Relaxed structures from a DFT study of Gd on Al's site in LaAlO3 (R-3c)

They can include metastable forms and reference structures, such as a clean host or a free molecule. Learned potentials proposed many of the starting structures, and made any amorphous part.

A periodic cell (Al15GdLa16O48, charge +1, net moment 1 μB), relaxed in DD-RSH-CAM:
80
Lattice="-5.3688 3.0997 8.7405 -5.3688 -3.0997 -8.7405 0 -6.1993 8.7405" pbc="T T T"
La -5.405 -3.083 -5.384
Al -5.364 -6.186 -4.345
O -5.36 -4.571 -3.362
O -4.104 -2.217 -3.294
O -6.768 -2.291 -3.167
Al -5.352 -3.102 -2.19
O -3.942 -3.891 -1.208
La -5.393 -6.121 -1.123
O -6.613 -3.967 -1.075
La -7.888 -1.599 -1.118
La -2.77 -1.559 -1.126
O -5.371 -1.618 -1.002
Al -8.049 -4.635 -0.006
Al -2.724 -4.636 0.057
O -5.411 -7.441 0.931
O -8.093 -3.001 0.95
O -2.66 -2.998 0.958
O -6.855 -0.604 1.011
O -4.101 -5.23 1.113
La -5.364 -3.093 1.1
O -1.688 -0.519 1.217
O -6.809 -5.291 1.263
O -4.241 -0.803 1.271
O -9.466 -0.837 1.498
Al -5.373 -6.157 2.191
Al -8.013 -1.567 2.227
Al -2.746 -1.546 2.223
O -3.951 -7.073 3.1
O -6.566 -2.365 3.087
O -1.202 -2.294 3.143
O -6.646 -7.135 3.26
La -2.704 -4.653 3.271
La -8.001 -4.644 3.288
O -3.907 -2.514 3.312
La -5.391 0.012 3.252
O -5.348 -4.756 3.435
O -9.22 -2.522 3.408
O -7.951 -0.099 3.443
O -2.807 -0.092 3.505
Al -8.061 -7.731 4.388
Al -5.364 -3.088 4.365
Al -8.053 1.547 4.361
O -7.972 -6.075 5.283
O -2.812 -6.093 5.26
O -1.495 -3.694 5.347
O -5.369 -1.423 5.284
La -5.348 -6.198 5.44
O -6.824 -3.672 5.397
La -8.077 -1.542 5.436
La -2.684 -1.565 5.451
O -4.151 -3.808 5.64
O -6.788 0.858 5.597
O -4.103 1.032 5.571
O -9.536 -3.871 5.656
Al -7.969 -4.622 6.515
Al -2.707 -4.631 6.497
Al -5.315 -0.03 6.462
O -1.285 -5.44 7.206
O -6.466 -5.38 7.444
O -3.918 -0.883 7.456
O -8.992 -5.587 7.63
O -6.648 -0.972 7.625
O -3.877 -5.551 7.726
La -5.304 -3.15 7.659
O -2.608 -3.188 7.78
O -7.971 -3.104 7.755
O -5.664 0.997 7.897
Al -5.357 -6.184 8.741
Gd -5.363 3.034 8.697
O -5.383 -4.565 9.739
O -4.109 -2.228 9.808
La -8.006 -4.611 9.851
La -2.73 -4.572 9.881
O -6.791 -2.278 9.973
La -5.325 -0.098 9.996
Al -5.375 -3.101 10.919
O -3.973 -3.894 11.918
O -6.633 -3.969 12.026
O -5.356 -1.609 12.107
La -5.36 -3.053 14.051
